In3Al2GaSe6, nanosheet by DFT (PBEsol) (remark: doubtful) → ionization potential 6.07 eV
ordered Mg0.5Zn0.5Ga2O4 (space group F-43m, No. 216) by PBE0@PBE → calculated minimum direct band gap 5.480 eV [experiment: Mg0.5Zn0.5Ga2O4 (alloy, spinel, Fd-3m): optical gap 4.75 eV (single crystal, pseudo-direct, optical absorption)]
VAl (space group P4/mmm, No. 123) by DFT (r2SCAN) → average DOS within approximately ±0.2 eV of the Fermi level 0.628 states/eV per atom, Fermi-surface average of vF 3.871 10⁵ m/s
anatase-type ZrO2 (space group I41/amd), +3% biaxial strain in the (001) plane by rigid-ion Morse (force field) → cell volume per atom 14.7 A^3/atom [experiment: unstrained ZrO2 (P21/c): volume 11.73 Å³/atom (298 K, diffraction)]
GeS, sheet by DFT (r2SCAN) → ionization potential 5.35 eV
GeCPb6 (space group Cm, No. 8) by DFT (r2SCAN) → crystallographic density Dx 9.440 g/cc, mean nearest-neighbour distance 2.563 Å, cell length a 19.76 Å, lattice parameter b 3.582 Å, lattice constant c 6.945 Å, conventional unit cell angle β 108.1 °
Sr2TiVO6 (space group P4/mmm, No. 123) by DFT (r2SCAN) → cell length a 3.870 Å, lattice constant c 7.800 Å, crystallographic density Dx 5.260 g/cc, mean nearest-neighbour distance 2.094 Å
Ba2Zr2Hf3O12 (space group R-3, No. 148) by DFT (r2SCAN) (remark: doubtful: it includes the strain energy of another functional's geometry) → enthalpy of formation -3.68 eV/atom
WMo (space group Cmmm), +1.6% uniaxial strain along [001], other dimensions held by DFT (PBE) → calculated band gap 0.00 eV
Sn2PbSi (space group P2_1/m, No. 11) by DFT (PBEsol) (remark: without LO-TO splitting) → highest phonon wavenumber at q = 0 (without LO–TO splitting) 320 cm^-1
ordered WS0.5Se1.5 (space group P3m1, No. 156), -0.75% [1-100] uniaxial strain by r2SCAN+D3(BJ) → energy difference ΔE with respect to the unstrained lattice 0.716 meV atom⁻¹, uniaxial stress (tension positive) -1.560 GPa
PdNi (space group Pmmn, No. 59), FM by DFT (PBE) → net magnetic moment μ 0.53 μ_B/atom